With PBE+D3(BJ), we obtain for Cs2LiAlI6 [P4/mmm, no. 123] a theoretical band gap of 0.00 eV. When Sr0.5Ba0.5Nb2O6 (tetragonal tungsten bronze, P4bm) is measured, the band gap is 3.26 eV (ceramic, spectroscopic ellipsometry). With PBE0@PBE, we obtain for BaSrNb4O12 [P2/m, no. 10] a theoretical band gap of 6.32 eV. Calculations on Y2TaNbO8 [C2, no. 5] (+1.5% uniaxial strain along [001]) with DFT-PBE yield a theoretical band gap of 3.68 eV. Calculations on Li8HfO6 [R-3, no. 148] (+2% biaxial strain in the (0001) plane) with DFT-PBEsol yield a theoretical band gap of 5.14 eV. With HSE06@PBE, we obtain for BaHfSi3O9 [P-6c2] (+1.6% biaxial strain in the (0001) plane, other dimensions held) a theoretical band gap of 6.28 eV. Calculations on AuScTi2O6 [Pmm2, no. 25] (on the lattice of AuScZr2O6) with DFT-PBE yield a theoretical band gap of 1.55 eV. Calculations on PbBi2TiO6 [R3, no. 146] (+1% biaxial strain in the (0001) plane) with PBE0 yield a theoretical band gap of 3.67 eV. As measured, unstrained Al2O3 (θ, C2/m) has a band gap of 7.4 eV. Calculations on Al2O3 [C2/m, no. 12] (on the lattice of Ga2O3) with HSE06@PBE yield a theoretical band gap of 5.16 eV. Calculations on ScBiFe2O6 [R3, no. 146] (-3% biaxial strain in the (0001) plane) with DFT (LDA) yield a theoretical band gap of 0.00 eV. With HSE06@PBE, we obtain for ordered Ge1.5Si1.5N4 [C2, no. 5] a theoretical band gap of 4.72 eV. Calculations on HfSi3O8 [P3m1] with PBE0@PBE yield a theoretical band gap of 6.94 eV. With DFT-PBEsol, we obtain for Hf5ZrN6 [P-6m2, no. 187] (at 16 GPa) a theoretical band gap of 0.00 eV.